With WC, we obtain for orthorhombic RuMo₂Al (Ama2, no. 40) (remark: doubtful: it includes the strain energy of another functional's geometry) a ΔE_f of -0.19 eV/atom.
With DFT-LDA, we obtain for monoclinic ordered SiTe₀.₅S₁.₅ (C2, no. 5) a ΔE_f of -0.53 eV/atom.
With DFT (PBEsol), we obtain for monoclinic YSc₂In₃Te₆ (C2/m, no. 12) a ΔE_f of -0.87 eV/atom.
With N12, we obtain for Sr3Sc2O5Se (P4/mmm) a ΔE_f of -2.88 eV/atom.
Calculations on trigonal CuAuTe₂ (P3m1, no. 156) with OFR2 yield a ΔE_f of 0.01 eV/atom.
Calculations on orthorhombic GeNb₃C₃Sn (Amm2, no. 38) with OFR2 (remark: doubtful: it includes the strain energy of another functional's geometry) yield a ΔE_f of 0.30 eV/atom.
Calculations on trigonal ordered Mg₀.₅Zn₀.₅RhGa (P3̄m1, no. 164) with r2SCAN+SOC yield a ΔE_f of -0.50 eV/atom.
With RPA@r2SCAN, we obtain for Ba2OS (R-3m) a ΔE_f of -2.57 eV/atom.
With r2SCAN meta-GGA, we obtain for cubic Re₂CoGa (F4̄3m, no. 216) a ΔE_f of 0.06 eV/atom.
With PBEsol+D3(BJ), we obtain for chalcopyrite CuGaTe₂ a ΔE_f of -0.08 eV/atom. Measurements on it find a formation enthalpy of -168.2 kJ/mol, or -0.4358 eV/atom.
Calculations on tetragonal Bi₂O₂Se (I4/mmm, no. 139) with SCAN yield a ΔE_f of -0.93 eV/atom. Measurements on it find a formation enthalpy of -438 kJ/mol (give or take 0.035, at 298 K, from decomposition pressures).
Calculations on Ti3PtZn2 (P-3m1) with HSE06 hybrid DFT yield a ΔE_f of -0.38 eV/atom.
With rVV10, we obtain for Hg2SeS (C2/m) (remark: doubtful: it includes the strain energy of another functional's geometry) a ΔE_f of -0.06 eV/atom.
Calculations on hexagonal LiCaCO₃F (P6̄m2, no. 187) with DFT (PBEsol) yield a ΔE_f of -2.37 eV/atom.
With PET-MAD-S 1.6+D3(BJ) (machine-learned potential), we obtain for monoclinic ordered Cs₀.₂K₀.₄Rb₀.₄F (C2/m, no. 12) a ΔE_f of -2.96 eV/atom.
Calculations on tetragonal ordered Ga₀.₂Al₀.₈P₀.₄As₀.₆ (I4̄m2, no. 119) with r2SCAN+rVV10 yield a ΔE_f of -0.60 eV/atom.
With LAK, we obtain for hexagonal TaCuGe (P6₃/mmc, no. 194) (remark: doubtful: it includes the strain energy of another functional's geometry) a ΔE_f of 0.07 eV/atom.
Calculations on rhombohedral Ga₂AlB₂N₅ (R3m, no. 160) with rVV10 yield a ΔE_f of -0.65 eV/atom.
Calculations on tetragonal Ti₄WRu₃ (P4/mmm, no. 123) with AM05 yield a ΔE_f of -0.53 eV/atom.
Calculations on monoclinic Sc₆SbAs₂Se₃ (C2/m, no. 12) with r2SCAN meta-GGA yield a ΔE_f of -1.67 eV/atom.
With MACE-MPA-0 (machine-learned potential), we obtain for tetragonal CoPdPt₂Ni₄Ge₂Si₂ (I4mm, no. 107) a ΔE_f of -0.44 eV/atom.
Calculations on hexagonal BaPd₂Al₃ (P6/mmm, no. 191) with SCAN (remark: doubtful: it includes the strain energy of another functional's geometry) yield a ΔE_f of -0.69 eV/atom.
With r2SCAN meta-GGA, we obtain for trigonal RbGeO₆I (P312, no. 149) a ΔE_f of -1.18 eV/atom.
Calculations on rhombohedral ordered In₀.₃₇₅Ga₀.₆₂₅Sb (R3m, no. 160) with r2SCAN meta-GGA yield a ΔE_f of -0.21 eV/atom.
Calculations on RbMnSe2 (I-4m2) with PET-OMat-S (machine-learned potential) yield a ΔE_f of -0.70 eV/atom.
Calculations on hexagonal CdMoN₂ (P6₃/mmc, no. 194) with DFT (PBEsol) yield a ΔE_f of -0.17 eV/atom.
Calculations on trigonal La₃LuO₆ (P3m1, no. 156) with HSE06 hybrid DFT yield a ΔE_f of -3.50 eV/atom.
With MS1, we obtain for cubic IrCoAl₂ (Fm3̄m, no. 225) a ΔE_f of -0.87 eV/atom.
With r2SCAN+D3(BJ), we obtain for vacancy-ordered double perovskite Rb2TiCl6 (Fm-3m) a ΔE_f of -2.18 eV/atom. When it is measured, the formation enthalpy is -1767 kJ/mol.
Calculations on CaAlGaPo4 (I222) with DFT (PBEsol) yield a ΔE_f of -0.46 eV/atom.
Calculations on hexagonal Lu₃ScB₈ (P6/mmm, no. 191) with HSE06 hybrid DFT yield a ΔE_f of -0.76 eV/atom.
Calculations on CaScCu2Ga2 (P-3m1) with HSE06 hybrid DFT yield a ΔE_f of -0.48 eV/atom.